At the PBEsol+SOC level, CaCoS2O8 (space group C2/m) shows a maximum site-projected spin moment of 2.623 Bohr magnetons and a largest orbital moment magnitude on any atom of 0.133 Bohr magnetons. According to DFT-r2SCAN, tetragonal VRuTaO6 (space group P4_2nm) (remark: doubtful) has a maximum site-projected spin moment of 1.034 Bohr magnetons. At the HSE12s level, CdI2-type VTe2 (-1.5% biaxial strain in the (0001) plane) shows a maximum site-projected spin moment of 1.958 Bohr magnetons. According to BEEF-vdW, hexagonal NiCN2 (space group P-6m2) (at 4 GPa) has a maximum site-projected spin moment of 1.297 Bohr magnetons. At the DFT-HSE06 level, rhombohedral CsNdO2 (space group R-3m) shows a maximum site-projected spin moment of 2.838 Bohr magnetons. According to DFT-HSE06, monoclinic WHfVO6 (space group P2) has a maximum site-projected spin moment of 1.491 Bohr magnetons. According to r2SCAN0, BaCo2F6 (space group P-31m) has a maximum site-projected spin moment of 2.817 Bohr magnetons. According to DFT-HSE06, monoclinic VSb4 (space group C2/c) (remark: doubtful: it relaxed to a cell whose proportions differ from the given one's by over 8%) has a maximum site-projected spin moment of 2.670 Bohr magnetons. At the DFT-HSE06 level, rhombohedral GdAgO2 (space group R-3m) shows a maximum site-projected spin moment of 6.934 Bohr magnetons. According to LDA+U, Ca2FeO2F2 (space group I4/mmm) has a maximum site-projected spin moment of 3.583 Bohr magnetons. Experiment gives unstrained NiMoO4 (C2/m) an ordered moment of 1.45 μB (for Ni, 1.5 K, neutron powder diffraction). According to DFT-PBEsol, wolframite-type NiMoO4 (space group P2/c) (+1% biaxial strain in the (010) plane) (remark: not the ground state) has a maximum site-projected spin moment of 1.482 Bohr magnetons, an elastic strain energy of 1.777 meV/atom and a mean in-plane stress (negative in compression) of 2.773 GPa. According to DFT-r2SCAN, trigonal CsScMnCl6 (space group P312) has a maximum site-projected spin moment of 4.570 Bohr magnetons.